Simulation summary

Crystal & Symmetry & Case & Method & Remark & Result & observed \\
\hline
S2V & - & 2D slab, lattice fixed to that of VSe2 & PBEsol & doubtful & average DOS within approximately ±0.2 eV of the Fermi level 0.565 states/eV per atom; maximum atom-resolved spin moment 0.583 μ_B & - \\
Ge2ScInS5 & P3m1 & - & rVV10 & without LO-TO splitting & ω_max(Γ) 325 cm^-1 & - \\
anatase-type O2Zr & - & biaxially strained by +2% in the (001) plane, cell otherwise fixed & r2SCAN & - & calculated smallest direct gap 4.498 eV & unstrained O2Zr (monoclinic, P21/c): smallest direct gap 5.3 eV (electron energy loss spectroscopy) \\
tetragonal CCrHfN & P4/mmm, no. 123 & - & MACE-MPA-0 (machine-learned potential) & - & K0 242 GPa & - \\
O2V & - & 2D slab & PBE & - & magnetic moment per atom 0.22 μB per atom & - \\
HfS4Zr & - & 2D slab & HSE06@PBE & - & E_vac − E_CBM 4.80 eV & - \\
triclinic HfO8Sn2Ti & P-1, no. 2 & - & LDA+U & - & harmonic average of the effective mass of holes over crystal directions 1.696 m₀ & - \\
B2 AuCd & - & - & r2SCAN+rVV10 & - & V/N 18.7 A^3/atom & volume 18.30 Å³/atom (diffraction) \\